formula  space group  case  functional  remark  result  measured
GeSe  P3m1  -  r²SCANh  -  calculated smallest direct gap 1.586 eV  GeSe (orthorhombic layered, Pnma): smallest direct gap = 1.21 eV (300 K, photoreflectance)
LaGaSe<sub>2</sub>  Pmn2<sub>1</sub>  -  HSE06  -  calculated smallest direct gap 2.226 eV; hole mass (harmonic mean over directions) 0.331 m_e; shear modulus (Hill average) 37.18 GPa; Young's modulus (Hill average) 92.02 GPa; Poisson's ratio (Hill average) 0.237; longitudinal speed of sound in a polycrystal 4.202 km/s  -
W<sub>3</sub>MoSe<sub>2</sub>Te<sub>6</sub>  P3m1  +2.4% axial strain along [1-100] at fixed cross-section  r²SCANh  -  calculated smallest direct gap 0.501 eV  -
double perovskite Ba2ScTaO6  Fm-3m  -  HSE06  -  calculated smallest direct gap 4.687 eV  band gap = 4.66 eV (powder, diffuse reflectance)
ordered In<sub>0.8</sub>Ga<sub>0.2</sub>Sb  I-4  -  r²SCAN0  -  calculated smallest direct gap 1.271 eV  In0.8Ga0.2Sb (alloy, F-43m): band gap = 0.23 eV (polycrystal, 300 K, electrical and optical)
PtSSe  R-3m  -  rVV10  doubtful: the gap is so narrow that the bands may be crossed or inverted  calculated smallest direct gap 0.596 eV  -
LiCaP  P-6m2  fixed LiSrP cell  LDA+SOC  -  calculated smallest direct gap 1.089 eV  -
Zr<sub>3</sub>S<sub>2</sub>Se<sub>4</sub>  R3  uniaxially strained by +1% along [0001]  DD-RSH-CAM  -  calculated smallest direct gap 1.948 eV  -
CsTlCu<sub>2</sub>Br<sub>3</sub>Cl  P1  (001)-plane biaxial strain: -1.2%  HSE06  -  calculated smallest direct gap 4.002 eV  -
HfTeS<sub>4</sub>  C2/m  -  LDA  -  calculated smallest direct gap 0.811 eV  -
BeMg<sub>3</sub>Te<sub>4</sub>  Cm  uniaxially strained by -0.5% along [010]  CAM-B3LYP  -  calculated smallest direct gap 5.936 eV  -
Sb<sub>4</sub>Al<sub>4</sub>P<sub>3</sub>As<sub>5</sub>  Cm  -  HSE06  -  calculated smallest direct gap 0.969 eV  -
epsilon-indium monoselenide  -  uniaxially strained by +0.5% along [11-20]  HSE06+D3  -  calculated smallest direct gap 1.184 eV; energy relative to the unstrained cell 0.137 meV/atom; uniaxial stress, positive in tension 0.295 GPa  unstrained InSe (P-6m2): band gap = 1.31 eV (4 K, near-band-edge photoluminescence peak)
Bi<sub>2</sub>Ge<sub>2</sub>O<sub>7</sub>  C2/m  P = 12 GPa  HSE06  -  calculated smallest direct gap 3.414 eV  -
AgHg2GaTe4  I-42m  +1.2% biaxial strain in the (001) plane  HSEsol  -  calculated smallest direct gap 0.537 eV; energy relative to the unstrained cell 1.342 meV/atom; mean in-plane stress, positive in tension 0.563 GPa  -
4H-gallium(II) selenide  -  uniaxially strained by -1% along [11-20]  rVV10  -  calculated smallest direct gap 0.416 eV  GaSe (P63mc): band gap = 3.5 eV (film, 1 layer, 77 K, scanning tunnelling spectroscopy)